Calculated properties

| compound | symmetry | system | method | remark | result | measured |
|---|---|---|---|---|---|---|
| Nb₇V | No. 10 | - | DFT-PBEsol | - | unit-cell parameter a 2.828 Å; unit cell dimension b 9.096 Å; c-axis lattice parameter 5.356 Å; crystal density 8.583 g/cm3; mean nearest-neighbour distance 2.745 Å; conventional unit-cell parameter β 100.0 degrees | - |
| B₂NP | No. 187 | - | rev-vdW-DF2 | without LO-TO splitting | highest phonon wavenumber at q = 0 (without LO–TO splitting) 1340 1/cm | - |
| GaAlSb₂ | No. 12 | - | DFT-r2SCAN | - | cell volume per atom 23.2 Å^3/atom | - |
| Zn₄TeSe₃ | No. 215 | at a pressure of 8 GPa | DFT (LDA) | doubtful | ⟨ε_∞⟩ 8.180; static refractive index n(0) averaged over directions 2.860 | - |
| In₃Sn₂ | No. 69 | (001)-plane biaxial strain: +2.4% | SevenNet-0 (machine-learned potential) | doubtful: it relaxed to a cell whose proportions differ from the given one's by over 8% | cell volume per atom 27.8 Å^3/atom | - |
| rutile-type CrO₂ | - | - | SCAN | - | mean density of states in a window of roughly ±0.2 eV centred on E_F 0.160 states/eV per atom; spin polarization P close to the Fermi level 100 %; maximum local spin moment 2.227 Bohr magnetons | - |
| wurtzite MgTe | P63mc | - | DFT (LDA) | - | cell volume per atom 33.0 Å^3/atom | volume = 32.42 Å³/atom (diffraction) |
| HgZn₅Se₂Te₄ | No. 156 | - | PET-OMat-S (machine-learned potential) | without LO-TO splitting | highest phonon wavenumber at q = 0 (without LO–TO splitting) 213 1/cm | - |
| rock-salt YSe | - | - | PET-OMat-S (machine-learned potential) | - | Hill shear modulus 17.04 GPa; E_Hill 47.52 GPa; elastic tensor component C11 179.3 GPa; elastic tensor component C12 22.34 GPa; elastic tensor component C44 1.20 GPa; Poisson's ratio (Voigt–Reuss–Hill average) 0.394 | - |
| BaMnSn2 | I4/mmm | - | PET-OMat-S (machine-learned potential) | without LO-TO splitting | highest phonon wavenumber at q = 0 (without LO–TO splitting) 208 1/cm | - |
| Al₄P₂AsSb | No. 25 | - | SevenNet-l3i5 (machine-learned potential) | - | bulk modulus 66 GPa | - |
| BiSb₃Te₆ | No. 160 | (0001)-plane biaxial strain: -0.75% | PBE+D3(BJ) | - | E_strain 0.759 meV per atom; average in-plane normal stress (+ tensile, − compressive) -0.513 GPa | - |